First-principles data

MgZrAl (P-62m) was studied in r²SCAN, where its unit-cell edge length a equals 7.889 Å and its c-axis length equals 3.320 Å.

Fe substituting for Mo (next to 4 Se and 2 Te) in TaMoSe3Te (Pmm2) (12.5% Fe) was studied in r2SCAN+rVV10, where its unit-cell edge length a equals 3.436 Å, its lattice constant b equals 13.37 Å, its c-axis length equals 5.939 Å, its average nearest-neighbor distance at the 6-coordinate dopant site equals 2.542 Å and its relative change in volume per atom equals 0.022 %.

Within r²SCAN, the point defect Cu_Ag (next to 12 Ag) in AlAg₂ (P4/nmm) (substituted fraction x = 1/16) is found to have a unit-cell edge length a of 2.872 Å, a c-axis length of 12.07 Å, an average nearest-neighbor distance at the 12-coordinate dopant site of 2.862 Å and a relative change in volume per atom of -1.371 %.

The point defect As_Sn (site 2 of 2) in Sn₃Te₄ (R-3m) (substituted fraction x = 1/12) was studied in r2SCAN+rVV10, where its unit-cell edge length a equals 4.307 Å, its c-axis length equals 41.28 Å, its average nearest-neighbor distance at the 6-coordinate dopant site equals 2.988 Å and its relative change in volume per atom equals -0.792 %.

Within HSE, GaAg₂BS₄ (I-4) is found to have a unit-cell edge length a of 5.617 Å, a c-axis length of 9.577 Å, a calculated density of 4.666 g/cc, a nearest-neighbor distance averaged over all atoms of 2.139 Å and a minimum interatomic distance of 1.936 Å.

IrLaGe₂Si (I4mm) was studied in r²SCAN, where its unit-cell edge length a equals 4.413 Å, its c-axis length equals 9.938 Å, its calculated density equals 8.656 g/cc, its nearest-neighbor distance averaged over all atoms equals 2.560 Å and its minimum interatomic distance equals 2.316 Å.

The point defect Li_Mg (next to 12 Mg) in MnYMg₁₄ (P-6m2) (substituted fraction x = 1/42) was studied in GGA-PBEsol, where its unit-cell edge length a equals 6.394 Å, its c-axis length equals 10.14 Å, its average nearest-neighbor distance at the 12-coordinate dopant site equals 3.156 Å and its relative change in volume per atom equals -0.302 %.

Within r²SCAN, the point defect F_O (site 3 of 4) in CdK₂P₂O₇ (C2/c) (substituted fraction x = 1/14) is found to have a unit-cell edge length a of 9.851 Å, a lattice constant b of 5.733 Å, a c-axis length of 13.28 Å, a mean distance between the dopant and the closest atom of 1.591 Å and a relative change in volume per atom of 7.360 %.

Within r2SCAN+rVV10, 2H-NbS₂ is found to have a unit-cell edge length a of 3.339 Å and a c-axis length of 12.03 Å. In the lab, it shows a = 3.31, c = 11.89 Å (2H).

BiPbAsO₆ (P312) was studied in r²SCAN, where its unit-cell edge length a equals 5.282 Å, its c-axis length equals 5.375 Å, its calculated density equals 7.507 g/cc, its nearest-neighbor distance averaged over all atoms equals 1.964 Å and its mean interatomic distance between lead and its 6 nearest neighbouring atoms equals 2.562 Å.

Within r²SCAN, PdRbCsSe₂ (Imm2) is found to have a unit-cell edge length a of 3.836 Å, a lattice constant b of 7.809 Å and a c-axis length of 10.45 Å.

Within r²SCAN, CuV₉ (Cmmm) is found to have a unit-cell edge length a of 3.035 Å, a lattice constant b of 3.968 Å, a c-axis length of 21.69 Å, a calculated density of 6.637 g/cc, a nearest-neighbor distance averaged over all atoms of 2.498 Å and a minimum interatomic distance of 2.498 Å.

Fe substituting for P in Mg2PN3 (Cmc21) (1 in 6) was studied in r²SCAN, where its unit-cell edge length a equals 9.720 Å, its lattice constant b equals 5.640 Å, its c-axis length equals 4.813 Å, its average nearest-neighbor distance at the 4-coordinate dopant site equals 1.788 Å and its relative change in volume per atom equals 1.974 %.

Within r²SCAN, SrRhF6 (R-3m) is found to have a unit-cell edge length a of 7.215 Å, a c-axis length of 6.960 Å, a calculated density of 4.834 g/cc, a nearest-neighbor distance averaged over all atoms of 2.005 Å and a minimum interatomic distance of 1.912 Å.

Within r²SCAN, LiPdH (P4/mmm) is found to have a unit-cell edge length a of 2.777 Å, a c-axis length of 3.924 Å, a calculated density of 6.275 g/cc, a nearest-neighbor distance averaged over all atoms of 1.963 Å and a minimum interatomic distance of 1.962 Å.

Within r²SCAN, the point defect Bi_Sn (next to 2 S and 4 Te) in Sn₃TiS₄Te₄ (C2) (substituted fraction x = 1/6) is found to have a unit-cell edge length a of 12.87 Å, a lattice constant b of 7.840 Å, a c-axis length of 7.882 Å, an average nearest-neighbor distance at the 6-coordinate dopant site of 3.004 Å and a relative change in volume per atom of 2.449 %.

SnBaF₆ (R-3m) was studied in HSE, where its unit-cell edge length a equals 7.557 Å, its c-axis length equals 7.490 Å, its calculated density equals 4.976 g/cc, its nearest-neighbor distance averaged over all atoms equals 2.079 Å and its mean interatomic distance between barium and its 12 nearest neighbouring atoms equals 2.888 Å.

CaZn2Al2 (I4/mmm) was studied in r²SCAN, where its unit-cell edge length a equals 4.109 Å, its c-axis length equals 11.25 Å, its calculated density equals 3.932 g/cc, its nearest-neighbor distance averaged over all atoms equals 2.651 Å and its minimum interatomic distance equals 2.456 Å. As measured, it has a = 4.127, c = 11.671 Å.

Ga₃Cu₃Se₂Te₄ (Cc) was studied in r²SCAN, where its unit-cell edge length a equals 20.36 Å, its lattice constant b equals 8.340 Å and its c-axis length equals 7.185 Å.

Cu₂RhFe (I-4m2) was studied in r²SCAN, where its unit-cell edge length a equals 3.736 Å, its c-axis length equals 7.096 Å, its calculated density equals 9.587 g/cc, its nearest-neighbor distance averaged over all atoms equals 2.576 Å and its minimum interatomic distance equals 2.576 Å.

The point defect Cd_Sb in SnSb₂Te₄ (R-3m) (substituted fraction x = 1/8) was studied in r2SCAN+rVV10, where its unit-cell edge length a equals 4.309 Å, its c-axis length equals 41.71 Å, its average nearest-neighbor distance at the 6-coordinate dopant site equals 3.066 Å and its relative change in volume per atom equals -1.943 %.

The point defect Al_Co in CoRuMg₂Sb₂ (C2/c) (substituted fraction x = 1/4) was studied in r²SCAN, where its unit-cell edge length a equals 8.597 Å, its lattice constant b equals 12.58 Å, its c-axis length equals 5.964 Å, its average nearest-neighbor distance at the 12-coordinate dopant site equals 2.881 Å and its relative change in volume per atom equals 2.449 %.

W substituting for Mo in Ta6NbMo (Cmmm) (1 in 4) was studied in r²SCAN, where its unit-cell edge length a equals 6.603 Å, its lattice constant b equals 9.298 Å, its c-axis length equals 4.617 Å, its average nearest-neighbor distance at the 8-coordinate dopant site equals 2.837 Å and its relative change in volume per atom equals 0.028 %.

Within r²SCAN, Cu₄W (C2/m) (remark: doubtful: the cells may differ in a second way, such as a distortion that only some of them made, so their differences needn't come from the stated change) is found to have a unit-cell edge length a of 4.478 Å and a lattice constant b of 2.702 Å.